Calculated properties

At the DFT-r2SCAN level, ordered LiGa0.5Al0.5O2 in #12 ((001) in-plane biaxial strain of +3%) shows an energy relative to the unstrained structure of 12.26 meV per atom and a mean in-plane stress σ∥ (positive = tensile) of 7.311 GPa.
At the DFT-PBEsol level, EuLi2Ag3 in #65 shows a net magnetic moment μ of 1.20 μB per atom.
At the DFT-PBEsol level, CoPtPdNi in Pm shows a unit-cell parameter a of 5.321 Å, a b-axis lattice constant of 2.660 Å, a lattice parameter c of 7.687 Å, a ρ of 13.63 g cm⁻³, a mean nearest-neighbor separation of 2.587 Å and a β angle of the conventional unit cell of 110.2 degrees.
In the lab, CdV2O6 (C2/m) at ambient pressure shows a volume of 12.01 Å³/atom (diffraction). According to DFT-PBE, CdV2O6 in #225 (external pressure of 15 GPa) has a V/N of 10.9 Å3/atom.
According to DFT-PBE, Sc2Mn2N3Cl3 in P-6m2 has a ρ of 3.558 g cm⁻³, a mean nearest-neighbor separation of 2.200 Å, a unit-cell parameter a of 3.580 Å, a lattice parameter c of 14.64 Å and an average Sc-site bond length (3 nearest neighbors) of 2.186 Å.
According to rSCAN, CuIn3 in #166 (remark: doubtful: it includes the strain energy of another functional's geometry) has a heat of formation of 0.08 eV/atom.
According to Stillinger-Weber (force field), ordered Cd0.5Hg0.5S in #115 ((001) in-plane biaxial strain of -2.25%, no out-of-plane cell relaxation) (remark: without LO-TO splitting) has a highest optical phonon frequency at Γ of 382 cm-1.
At the PBE+D3(BJ) level, Ba2PbSnH8 in P4mm shows a heat of formation of -0.16 eV/atom.
At the PBE+D3(BJ) level, ordered W0.25Mo0.75S1.5Se0.5 in #156 ((0001) in-plane biaxial strain of +1.5%) shows an energy relative to the unstrained structure of 6.257 meV per atom and a mean in-plane stress σ∥ (positive = tensile) of 3.856 GPa.
According to HSE06@PBE, RbCs4I3Br2 in P4/mmm has a calculated band gap of 4.44 eV.
At the PET-OMat-S (machine-learned potential) level, Ta5CrC6 in #12 shows a bulk modulus B0 of 306 GPa.
According to DFT-r2SCAN, Ta2S5 in #55 (external pressure of 3 GPa) has a V/N of 24.3 Å3/atom.
According to DFT-PBEsol, Ti2CN in #164 (at the lattice parameters of Zr2CN) has an average DOS within approximately ±0.2 eV of the Fermi level of 0.551 states/eV per atom and an average vF of 2.979 10⁵ m/s.
At the PW91 level, Ta3WC4 in C2/c shows a calculated band gap of 0.00 eV.
According to RPBE, YZnPb in Imma has an average DOS within approximately ±0.2 eV of the Fermi level of 0.714 states/eV per atom.
At the SevenNet-l3i5 (machine-learned potential) level, PbSnO2S in #107 shows a V/N of 17.4 Å3/atom.
At the LAK level, PbGe2C in #160 ((11-20) in-plane biaxial strain of +1.6%, no out-of-plane cell relaxation) shows an average DOS within approximately ±0.2 eV of the Fermi level of 0.085 states/eV per atom.
At the DFT-PBE level, TaMoGe2Si2 in #8 shows a heat of formation of -0.26 eV/atom.
At the EAM (force field) level, W2Mo in #164 (remark: without LO-TO splitting) shows a highest optical phonon frequency at Γ of 244 cm-1.
According to DFT-PBEsol, HfSnS4 in Pc has a ρ of 5.935 g cm⁻³, a mean nearest-neighbor separation of 2.535 Å, a unit-cell parameter a of 5.956 Å, a b-axis lattice constant of 6.296 Å, a lattice parameter c of 6.357 Å and a β angle of the conventional unit cell of 93.00 degrees.
At the DFT-PBEsol level, InGa2AlAs4 in P-4m2 (-2.4% uniaxial strain along [100]) shows a me* of 0.03 m_0.
At the DFT-r2SCAN level, CsAg4Se3 in #123 shows a DOS at the Fermi level of 0.381 states/eV per atom.
According to DFT-PBE, Zr2V3Fe9P7 in #174 has a net magnetic moment μ of 0.38 μB per atom.
At the DFT-PBEsol level, Y2ScInN4 in I-4m2 shows a me* of 0.29 m_0.